Computed values

## Ag2AlBTeSe3 (space group P1)
PBEsol results
remark: doubtful
static ε_r: 11.2

## HgSnAs2 (space group I-42d)
r2SCAN results
calculated density: 6.828 g/cc
average nearest-neighbor distance: 2.640 Å
lattice parameter a: 6.147 Å
c: 12.08 Å
⟨d_NN⟩ (Hg site, 4-fold coordination): 2.658 Å

## CaSnSb2O8 (space group Cmmm, no. 65)
HSE06 results
⟨d_NN⟩ (Sb site, 4-fold coordination): 1.975 Å

## SnSi3GeO9 (space group C2, no. 5)
HISS results
S-wave velocity of the polycrystalline material: 3.970 km/s
Debye temperature derived from elastic moduli: 581.1 K

## hexagonal FeGe (space group P6/mmm)
LDA results
mean atomic volume: 13.4 Å³ per atom
experiment: FeGe (P213): volume = 12.89 Å³/atom (diffraction)

## Al3BP3As (space group Pmm2, no. 25), biaxial ε_∥ = -0.5%, (001) plane
r2SCAN results
mean atomic volume: 18.5 Å³ per atom

## Sr3GeO5 (space group P-43m, no. 215), P = 15 GPa
r²SCAN+D3(BJ) results
mean atomic volume: 14.6 Å³ per atom

## H2AsPZrO6 (space group P3m1, no. 156)
HLE17 results
remark: doubtful
hole effective mass m_h* harmonically averaged over directions: 2.427 m₀

## InGaAl2P4 (space group P-42m, no. 111), uniaxially strained by +1.6% along [001]
PET-OMAD-S (machine-learned potential) results
lowest optical phonon frequency at Γ (imaginary shown as negative): 68.07 cm-1

## Cs2Na2Cd2Te3Se (space group C2, no. 5)
PET-OMAD-S (machine-learned potential) results
Voigt–Reuss–Hill shear modulus: 9.07 GPa
E_Hill: 23.14 GPa
VRH Poisson's ratio: 0.276
longitudinal wave speed c_L in a polycrystal: 2.443 km/s
S-wave velocity of the polycrystalline material: 1.358 km/s
Debye temperature derived from elastic moduli: 139.4 K

## TlGeSbI6 (space group P312, no. 149)
PET-OMat-S (machine-learned potential) results
Voigt–Reuss–Hill shear modulus: 5.13 GPa
E_Hill: 13.43 GPa
elastic stiffness c11: 21.53 GPa
elastic stiffness c12: 10.69 GPa
elastic stiffness c13: 7.85 GPa
elastic stiffness c33: 13.83 GPa

## CoFe2Cu2 (space group P2/m, no. 10)
AM05 results
electronic density of states near the Fermi level (within about 0.4 eV): 0.898 states/eV per atom
electron spin polarization in an energy window around E_F: -53.19 %
maximum site-projected spin moment: 2.524 μB

## Mn3HgTe4 (space group P1, no. 1), uniaxially strained by -1.5% along [010]
r²SCAN+rVV10 results
magnetic moment per atom: 0.00 μB/atom

## Rb2LuGaCl6 (space group R-3, no. 148)
PET-OMAD-S (machine-learned potential) results
highest Γ-point phonon frequency of the simulation cell: 259.0 cm-1

## Al2SiTe (space group I-42d, no. 122)
PBE0 results
calculated E_g^dir: 2.233 eV
Voigt–Reuss–Hill shear modulus: 33.21 GPa
E_Hill: 83.92 GPa
elastic stiffness c11: 89.40 GPa
elastic stiffness c12: 43.73 GPa
elastic stiffness c13: 43.09 GPa

## TiRuAl2 (space group P-6m2)
LAK results
electronic density of states near the Fermi level (within about 0.2 eV): 0.518 states/eV per atom
mean carrier speed at the Fermi energy: 3.618 10⁵ m/s

## CuBC4N4 (space group P-43m, no. 215), biaxial ε_∥ = +1.2%, (111) plane
r²SCAN+D3(BJ) results
strain energy per atom: 0.721 meV atom⁻¹
⟨σ_∥⟩ (tension positive): 0.647 GPa

## Sc4Y3N7 (space group Immm, no. 71)
PET-OMat-S+D3(BJ) (machine-learned potential) results
enthalpy of formation: -1.99 eV atom⁻¹

## AgCuSb (space group F-43m, no. 216), biaxial ε_∥ = -1.5%, (001) plane
r2SCAN results
remark: without LO-TO splitting
highest optical phonon frequency at Γ: 182 cm-1

## HgZnCdSe3 (space group Cc, no. 9)
PBEsol results
S-wave velocity of the polycrystalline material: 1.690 km/s
Debye temperature derived from elastic moduli: 190.4 K

## ZrN (space group P-62m, no. 189), biaxial ε_∥ = -1.2%, (0001) plane
r²SCAN+rVV10 results
electronic density of states near the Fermi level (within about 0.2 eV): 0.627 states/eV per atom

## Pb2Cd2Se3Te (space group Pm, no. 6)
SevenNet-l3i5 (machine-learned potential) results
enthalpy of formation: -0.47 eV atom⁻¹

## Sr2FeO2Cl2 (space group I4/mmm, no. 139)
PBEsol results
S-wave velocity of the polycrystalline material: 2.810 km/s
Debye temperature derived from elastic moduli: 360.7 K

## CuAgBi2O4 (space group C2/m, no. 12)
r²SCAN+rVV10 results
excess enthalpy over a mechanical mixture of C2/m CuBiO2 and C2/m AgBiO2: -5.691 meV atom⁻¹

## LaAuCo2 (space group R3m)
SevenNet-0 (machine-learned potential) results
enthalpy of formation: -0.13 eV atom⁻¹

## ZrSe2Cl2 (space group P-1, no. 2)
optB88-vdW results
hole effective mass m_h* harmonically averaged over directions: 2.041 m₀

## LaPtP (space group I41md)
HSE12s results
electronic density of states near the Fermi level (within about 0.2 eV): 0.318 states/eV per atom

## PbFCl-type LaSeF
r2SCAN results
remark: without LO-TO splitting
highest optical phonon frequency at Γ: 295 cm-1

## Ca3CdO4 (space group Pm-3m, no. 221)
HSE06 results
remark: doubtful: it includes the strain energy of another functional's geometry
enthalpy of formation: -2.52 eV atom⁻¹

## CdPbSb2 (space group I-42d, no. 122)
PET-OMAD-S (machine-learned potential) results
Voigt–Reuss–Hill shear modulus: 12.16 GPa
E_Hill: 33.04 GPa
elastic stiffness c11: 46.98 GPa
elastic stiffness c12: 34.17 GPa
elastic stiffness c13: 34.46 GPa
elastic stiffness c33: 50.14 GPa

## Rb2YScS4 (space group P2/m, no. 10)
PBEsol results
enthalpy of formation: -1.85 eV atom⁻¹

## CaZn3O4 (space group R-3m, no. 166)
PBEsol results
static ε_r: 25.4